Computed values

Q: What does HSE06 give for HgV2O6 (Pbca)?
A: The calculated bandgap energy is 3.4 eV.

Q: What does r²SCAN+U+rVV10 give for Mn<sub>2</sub>ZrF<sub>8</sub>·6H<sub>2</sub>O (C2/c)?
A: The incompressibility is 49 GPa.

Q: What does HSE06 give for Ca2 Ga1 O6 Sb1 (R-3)?
A: The calculated smallest direct gap is 4.41 eV and the calculated band gap with SOC is 4.26 eV.

Q: What does r2SCAN give for a (001) slab of Hf1 Lu1 O6 Ta1 (P2<sub>1</sub>/c)?
A: The electron affinity (semilocal DFT) is 2.66 eV and the depth of the valence band maximum below the vacuum level in semilocal DFT is 7.59 eV.

Task: estimate the r²SCAN+rVV10 result for the (10-2) surface of As4S5 (P21/m).
Answer: surface energy σ 0.2 J/m²

Q: What does r2SCAN give for Au1 La3 O4 (P4/mmm)?
A: The E<sub>form</sub> is -3.1 eV per atom.

Q: What does r2SCAN give for a (102) slab of S2 Tb1 (P2<sub>1</sub>/c)?
A: The surface energy σ is 0.7 J/m².

Q: What does r2SCAN give for Co1 O1 (R-3m)?
A: The mean atomic volume is 10 Å3/atom.
In the lab, Co1 O1 (Fm-3m) shows a volume of 9.71 Å³/atom (diffraction).

Task: estimate the HSE06 result for Be1 O4 Zn3 (Cm).
Answer: calculated bandgap energy 3.2 eV

Task: estimate the r²SCAN+rVV10 result for As4 Ga2 Si1 Zn1 (P-42m).
Answer: calculated smallest direct gap 0.86 eV

Task: estimate the r2SCAN result for Li2Ti4N5 (C2/m).
Answer: volumetric mass density 4.03 g/cm3, energy relative to competing phases 133 meV per atom, cohesive energy per atom 5.68 eV per atom and electronic DOS g(E<sub>F</sub>) 0.29 per eV per atom

Task: estimate the r2SCAN result for Ca3 Co1 Na1 O6 (C2).
Answer: mean atomic volume 13 Å3/atom

Task: estimate the r2SCAN result for a (11-20) slab of Be1 O4 Sr3 (R-3c).
Answer: surface energy σ 1.0 J/m²

Task: estimate the HSE06 result for luzonite-type In<sub>0.25</sub>Ga<sub>0.75</sub>N.
Answer: magnetization M 0.0 Bohr magnetons per atom

Q: What does r²SCAN+rVV10 give for Nb3Mo2In2B5 (Cmcm)?
A: The incompressibility is 175 GPa.

Q: What does r²SCAN+rVV10 give for O6 S1 U1 (P-1)?
A: The E<sub>form</sub> is -2.4 eV per atom.
In the lab, O6 S1 U1 (phase not stated) shows a formation enthalpy of -1888 kJ/mol, or -2.446 eV/atom (298 K).